Computed values

the gas-phase reaction Ti(SiH3)(NMe2)3 → Ti(SiH3)(NMe2)2 + NMe2
functional: a collision-limit estimate on ωB97M-V//PBE0-D3(BJ)
remark: not checked against measurements; unsure, as CCSD(T) disagrees
upper-bound log10 k(p→∞) at 200 °C, with k in s⁻¹: -16.1
upper-bound log10 k(p→∞) at 300 °C, with k in s⁻¹: -9.7
upper-bound log10 k(p→∞) at 400 °C, with k in s⁻¹: -5.1

HF on the bare In$_2$O$_3$(111) surface, bixbyite structure, associative (non-dissociative) adsorption at 0.56 nm⁻²
functional: ωB97M-V//r2SCAN+rVV10
remark: not checked against measurements; at best metastable, as a reacted form is lower in r2SCAN+rVV10
electronic adsorption energy ΔE$_{ads}$, exothermic negative: -0.28 eV

wurtzite ZnO containing 66.7 at.% magnesium relative to total cations, (0001) monodomain film, in-plane biaxial strain +2%, a single quasi-random Mg$_{32}$Zn$_{16}$O$_{48}$ configuration
functional: r2SCAN+rVV10
remark: this method missed its lab check
d$_{33}$,eff of a clamped film along the film normal: 24.63 pm/V

polar o-Hf$_{0.5}$Zr$_{0.5}$O$_2$ with 6.25% of the cations replaced by Al and 1.56% of the O sites left vacant as compensation, coherently strained (111) film, -1% biaxial, disorder represented by one Hf$_{15}$Zr$_{15}$Al$_2$O$_{63}$ quasirandom cell, single ferroelectric domain, 1-axis long, 3-axis parallel to the fluorite-referenced polarization
functional: DFT (LDA)
remark: not checked against measurements
stiffness coefficient C44: 77 GPa
stiffness coefficient C55: 64 GPa
stiffness coefficient C66: 109 GPa

clean (0001) surface of ruthenium, N atom (bonded to 2 C and Ta, and to Ru of the surface; one of 3 alike) of intact adsorbed Ta(NMe2)5, adsorption density 0.99 nm⁻²
functional: RPBE ΔSCF on r2SCAN+rVV10 geometries
remark: its lab check passed, but had no case like this; at best metastable, as a reacted form is lower
N 1s binding energy (referenced to the Fermi level, calibrated to one measured line): 398.37 eV

gas-phase reaction Pt(dmae)2 → Pt(dmae) + dmae, dmae: 2-dimethylaminoethoxo
functional: PBE0-D3(BJ)
interatomic distance from platinum to the oxygen atom of the leaving ligand in the reactant: 2.004 Å
interatomic distance from platinum to the nitrogen atom of the leaving ligand in the reactant: 2.047 Å
Wiberg-Mayer bond order to the leaving group (total): 0.91
Bader charge of the leaving ligand in the reactant: -0.39 e
D$_e$ (frozen fragment geometries): 558 kJ/mol

amorphous In-Ga-Zn oxide (In:Ga:Zn = 1:1:4), Zn atom (bonded to 5 O; 3.78 Å from the defect) at an O vacancy holding one H (charge -1; as H on metal; the missing O was bonded to 1 In and 3 Zn; nearest metals Zn at 1.6 Å, Zn at 1.8 Å, In at 2.0 Å, Zn at 2.1 Å and Zn at 3.5 Å)
functional: HSE06 on r2SCAN geometries
remark: such values missed their lab check; a learned potential made the glass; it may ionize in a larger cell; metals trap two of the electrons, and in HSE06 such forms are almost never as stable as charge +1
C_Q (e²qQ/h) of ⁶⁷Zn: 31.4 MHz

AlN(10-10), with one NH2 on each top Al and one H on each top N, band of the scissor of NH2 bonded to Al and Hf (one mode per cell) at the reacting site after the step N-H* + Hf(NMe2)4 → N-Hf(NMe2)3* + HNMe2, 0.9 nm² cell
functional: rev-vdW-DF2
remark: not checked against measurements; the product may have lower forms
infrared intensity per cell for polarization perpendicular to the surface: 1.2 km/mol

gas-phase reaction BiH2(OEt) → BiH + EtOH
functional: ωB97M-V//PBE0-D3(BJ)
remark: not checked against measurements; the products need a change of spin
enthalpy of activation at 298 K (one step): 152.1 kJ/mol
one-step Gibbs energy of the transition state relative to the reactants at 298 K and 1 bar: 151 kJ/mol
one-step Gibbs energy of the transition state relative to the reactants at 500 K and 1 bar: 151 kJ/mol
one-step Gibbs energy of the transition state relative to the reactants at 700 K and 1 bar: 150 kJ/mol

non-crystalline In–Ga–Zn oxide with [In]:[Ga]:[Zn] = 4:1:1, Ga atom (bonded to 6 O; 3.90 Å from the defect) at an O vacancy holding two H (charge 0; as two H on metals; the missing O was bonded to 3 In and 1 Zn; nearest metals In at 2.1 Å, In at 2.1 Å, In at 2.1 Å, In at 3.3 Å and In at 3.8 Å)
functional: HSE06 on r2SCAN geometries
remark: such values missed their lab check; a learned potential made the glass; includes a lasting rearrangement of the glass
⁷¹Ga quadrupole coupling constant (C_Q): -23.3 MHz

gas-phase reaction Al(iPr-amd)(CH3)2 → Al(CH3)2 + iPr-amd, iPr-amd: N,N'-diisopropylacetamidinate
functional: optB88-vdW//PBE0-D3(BJ)
remark: not checked against measurements
reaction enthalpy at 298 K: 479.1 kJ/mol

SiO$_2$ on (111) silicon, Si atom (bonded to 1 H at 1.48 Å, 2 O at 1.64 to 1.65 Å and 1 Si at 2.34 Å; 1.4 Å into the amorphous SiO2 from the interface) in a stack
functional: DFT-HSE06
remark: one small model of the interface
q$_{IAO}$(Si) in the ground state: 1.18 e

the gas-phase dissociative ionization e⁻ + SiCl3(OiPr) → SiCl2(OiPr) + Cl⁺ + 2 e⁻
functional: B2GP-PLYP-D3(BJ)//ωB97X-D3(BJ)
remark: not checked against measurements
0 K thermochemical threshold energy: 17.64 eV

GeH$_2$Cl⁻ formation by electron attachment to gas-phase GeH$_3$Cl with loss of a neutral hydrogen atom
functional: PBE0-D3(BJ)//ωB97X-D3(BJ)
remark: not checked against measurements
0 K thermochemical threshold energy: 1.14 eV

zincblende carborundum, Fe substitutional on C, defect charge +1, 1 unpaired spin, Fe shifted off its lattice site, akin to an interstitial-vacancy complex
functional: DFT-HSE06
remark: from a small supercell, whose images affect the defect strongly
d(Fe–C) for the 3rd closest C neighboring Fe or its starting site: 2.30 Å
Fe–C bond-stretching force constant (3rd closest C atom among the neighbours of Fe and of its original site): 2.2 eV/Å²
interatomic distance between Fe and the 4th nearest of the silicon atoms neighboring it or its starting position: 2.88 Å
longitudinal spring constant between iron and its 4th nearest silicon atom among the neighbors of its relaxed and initial positions: -2.6 eV/Å²

an extra K atom in amorphous Y2O3, charge +1, mean over cells
functional: DFT-r2SCAN
remark: not checked against measurements; a learned potential made the glass
energy barrier to migrate 10 Å from the most stable site: 3.45 eV

Si(100)-(2×1) surface with every surface dimer terminated by one H per atom, etch step F2(g) → F (on a further Si and a further Si) + F (on a further Si), with the surface's Si-Si parted (the first reaction of F2 near the Si-Ge back bond of (*Ge)2(*SiH)SiH; Ge in place of two of the site's Si neighbours), 1.18 nm² supercell
functional: r2SCAN+rVV10
remark: this method missed its lab check on barriers; another bond may react more easily; no saddle was found
energy barrier from the start of the reaction path: 0.00 eV

amorphous Ga2O3, O atom (bonded to 3 Ga at 1.87 to 1.95 Å), defect-free, quenched sample 4
functional: HSE06 on r2SCAN geometries
remark: such values missed their lab check; a learned potential made the glass
¹⁷O NMR quadrupolar coupling parameter C_Q: 6.12 MHz

NiGe$_2$ (nickel digermanide) (No. 64), lattice constants ordered c < b < a
functional: DFT-r2SCAN
cell length a: 10.800 Å
unit cell dimension b: 5.739 Å
cell parameter along the c axis: 5.732 Å
expt.: a = 10.83, b = 5.763, c = 5.762 Å (on the paper's own axes)

CH$_3$CH(CH$_2$)CH$_3$ loss from surface-bound Al(CH$_3$CH(CH$_2$)CH$_3$), with both fragments remaining adsorbed, on Al/Co-terminated CoAl(110)
functional: harmonic transition-state theory on r2SCAN+rVV10//rev-vdW-DF2
remark: the same calculation in rev-vdW-DF2 missed its lab check on barriers; the slab's lower magnetic state isn't used
log10 k$_{fwd}$ (s⁻¹) at 200 °C: -1.7
log10 k$_{fwd}$ (s⁻¹) at 300 °C: 0.6
log10 k$_{fwd}$ (s⁻¹) at 400 °C: 2.3
base-10 logarithm of the per-site reverse rate constant in s⁻¹ at 300 °C and unit coverages: 4.9

interstitial H near the interface of ZrO2/SiO2 on Si(001), 1.7 Å into the amorphous SiO2 from interface 1, the upper (001) face of Si against SiO2, bonded to 1 O at charge +1, bonded to 1 Si at charge -1
functional: DFT-r2SCAN
remark: one site in one model; shallow levels aren't counted; probably a metastable form; its depth differs with its charge
equilibrium charge state at E$_F$ = E$_{VBM}$ of Si: 1 e
stable charge state with the Fermi level at the conduction band minimum of Si: -1 e

gaseous (benzene)(1,3-cyclohexadiene)ruthenium (Ru(C6H6)(chd)), C atom (bonded to 2 H and 2 C; one of 2 alike), one molecule in free space
functional: RPBE ΔSCF on r2SCAN+rVV10 geometries
remark: its lab check passed, but lacked some of these elements
carbon 1s ionisation energy referred to the vacuum level and calibrated against one measured line: 289.72 eV
C 1s binding energy shift relative to C bonded to 4 H in gas-phase CH$_4$: -1.12 eV

amorphous Al2O3 with 7.2 OH per nm², reaction PhSH → SPh* + H* (by S-H scission; PhSH = benzenethiol), 1.11 nm² cell, gas at 10 Pa
functional: transition-state theory on HSE06-D3(BJ)//r2SCAN+rVV10
remark: r2SCAN+rVV10 missed its lab check on sticking probabilities; one patch of a glass that a learned potential made; the product can fall back, so it assumes a further step that takes 1 s; the slab has a lower form; with estimated vibrations
log10(r$_{net}$ / s⁻¹) per site at 150 °C, competing reactions neglected: -3.8
log10(r$_{net}$ / s⁻¹) per site at 250 °C, competing reactions neglected: -5.8
log10(r$_{net}$ / s⁻¹) per site at 350 °C, competing reactions neglected: -7.3
log10(r$_{net}$ / s⁻¹) per site at 450 °C, competing reactions neglected: -8.4

amorphous TiO2 with 4.1 OH per nm², reaction Ru(tmm)(CO)3 → Ru(tmm)(CO)2* + CO (Ru(tmm)(CO)3 = tricarbonyl(trimethylenemethane)ruthenium) at a full inhibitor layer of 3-hexyne (bound by hexyne + H* → C6H11*; 2.7 per nm²), 1.46 nm² cell, gas at 10 Pa
functional: transition-state theory on r2SCAN+rVV10
remark: not checked against measurements; no saddle was found; one patch of a glass that a learned potential made; the products lie above the transition state; with estimated vibrations
log10 γ (γ = reaction probability per collision) at 250 °C: -23.0